compound	symmetry	system	expt.	theory	result
triclinic BiO6PbYZr(001)	P1	-	-	r²SCAN+rVV10	surface energy 0.19 J/m²
monoclinic O8Sb2Te	P21/c	-	-	HSE06	formation energy -1.07 eV per atom
rhombohedral ordered PtSn0.5Si0.5Se	R3	temperature: 900, bands: hse06, carriers: holes, doping: 19	-	AMSET without the carriers' screening of phonons (r²SCAN's bands fitted to HSE06's, with spin-orbit coupling)	mobility of holes at 900 K by AMSET 56 cm²/(V s); mobility of holes at 900 K by AMSET along the second-best axis 56 cm²/(V s); share of polar phonons in the pure crystal's scattering of holes at 900 K 89 %; rate at which polar phonons scatter holes in the pure crystal at 900 K 54.2 per ps; mobility with 10¹⁹ holes per cm³ at 900 K by AMSET 47 cm²/(V s); conductivity with 10¹⁹ holes per cm³ at 900 K by AMSET 76 S/cm
tetragonal ordered Mg0.5Hg0.5SiAs2	I-4	-	-	r²SCAN's bands fitted to HSE06's (with spin-orbit coupling)	band gap of the bands used, in HSE06 with spin-orbit coupling 1.46 eV
cubic NaSbSe2	Fd-3m	-	-	r2SCAN	electronic permittivity 10.61; lowest optical vibration at Γ -23 cm⁻¹; highest vibration at Γ, with the longitudinal shift 200 cm⁻¹
orthorhombic GeO6Si2	P212121	-	-	r2SCAN	formation energy -2.57 eV per atom
orthorhombic NbO4Sb	Pna21	-	-	r²SCAN+rVV10	change of the mean refractive index with pressure 13.49 10⁻³ per GPa; largest stress-optic coefficient 14.4 per TPa; largest acousto-optic figure of merit for longitudinal sound 20.08 10⁻¹⁵ s³/kg; largest Brillouin figure n⁷p²/ρv 1072.6 10⁻⁹ m² s/kg
rhombohedral Ca3S5Sc2	R-3m	-	-	r2SCAN	density 3.00 g/cm³; energy above competing phases 45 meV/atom; cohesive energy 5.18 eV/atom; states at Fermi level 0.34 per eV per atom
rhombohedral Fe6Ge4Tb	R-3m	-	-	r2SCAN	formation energy -0.22 eV per atom
trigonal Cu2Li5Si2(0001)	P-3m1	-	-	r2SCAN	work function 2.79 eV
triclinic F12GaMn2Na5	P-1	-	-	HSE06, on the structure from r²SCAN+U, of the electrons alone, at long wavelengths	refractive index 1.414; birefringence 0.007
rhombohedral KSbSn	R-3m	-	KSbSn (P63mc): volume = 35.89 Å³/atom (diffraction)	r²SCAN+rVV10	volume 36.0 Å³ per atom
CaTiSiO5	C2/c	-	-	HSE06	theoretical band gap 4.73 eV
PaTa2B3O12	Fddd	(131) surface	-	r2SCAN	ionization energy 7.28 eV
Heusler Fe2TiSn	Fm-3m	-	-	r²SCAN+rVV10	bulk modulus 136 GPa
rhombohedral Ba5Bi6O18	R3	-	-	r2SCAN	width of the hyperbolic range of photon energy 0.50 eV; chroma C* 5; lightness L* 45; redness a* -3; yellowness b* -4; least plasma energy over polarisations 0.47 eV
tetragonal CsErO2	I-42d	-	-	PBE0, of the electrons alone, at long wavelengths	birefringence 0.024; refractive index 1.719
cubic OsSeTe	P213	element: Te	-	r²SCAN+rVV10, harmonic	lowest optical phonon at Γ (negative if imaginary) by r2SCAN 110 cm⁻¹; highest phonon at Γ without the LO shift by r2SCAN 241 cm⁻¹; lowest phonon among the waves that double the cell (negative if imaginary) by r2SCAN 73 cm⁻¹; most imaginary phonon (negative, or 0 if there is none) by r2SCAN 0 cm⁻¹; top of the phonon spectrum by r2SCAN 247 cm⁻¹; mean phonon frequency by r2SCAN 179 cm⁻¹
CaF2-type cobalt disilicide	-	-	formation enthalpy = -24.6 kcal/mol (298 K)	r2SCAN	formation energy -0.40 eV per atom
orthorhombic Al3BN4	Pmn21	temperature: 300, grain: 20	-	HSE06	lattice thermal conductivity along c at 300 K by the Boltzmann equation in HSE06 125.85 W/(m K)
orthorhombic AlBi2La2MgO9Sr5	Cmmm	-	-	r2SCAN	shear modulus 35 GPa; Young's modulus 88 GPa
Ti7MnFe16Si8	R3m	-	-	r2SCAN	density 7.00 g/cm³; energy above competing phases 35 meV/atom; cohesive energy 5.08 eV/atom; states at Fermi level 0.22 per eV per atom
rhombohedral Ba3Gd4O9	R32	-	-	r2SCAN	formation energy -3.36 eV per atom
tetragonal Al4Fe17Ga4V7	I4/mmm	-	-	r2SCAN	shear modulus 97 GPa; Young's modulus 241 GPa